Calculated properties

Q: What does GFN1-xTB (tight binding) give for tetragonal ordered InP$_{0.125}$As$_{0.875}$ (I$\bar{4}$2m, tetragonal) (at 1 GPa)?
A: The volume is 27.4 Å³/atom.

Task: estimate the PBE result for K2AgAlCl6 (Fm-3m).
Answer: volume 26.1 Å³/atom

Q: What does SevenNet-l3i5 (machine-learned potential) give for GaAlP2 (P3m1)?
A: The volume is 20.8 Å³/atom.

Task: estimate the PBE result for Ga3AlSb2As2 (Cm).
Answer: volume 27.2 Å³/atom

Q: What does PET-OMat-S (machine-learned potential) give for rhombohedral BBe$_2$F$_2$KO$_3$ (R32, rhombohedral) (at 5 GPa)?
A: The volume is 10.6 Å³/atom.
In the lab, BBe2F2KO3 (R32) at ambient pressure shows a volume of 11.78 Å³/atom (diffraction).

Q: What does PBE give for BaCo2Bi2O (P4/mmm) (-2.25% biaxial strain in the (001) plane)?
A: The volume is 22.3 Å³/atom.

Q: What does PET-OMat-S (machine-learned potential) give for Ta6VSiC4 (P-6m2)?
A: The volume is 13.1 Å³/atom.

Q: What does PBE+D3(BJ) give for cubic AgLi$_3$ (Fm$\bar{3}$m, cubic) (+0.8% biaxial strain in the (001) plane)?
A: The volume is 15.2 Å³/atom.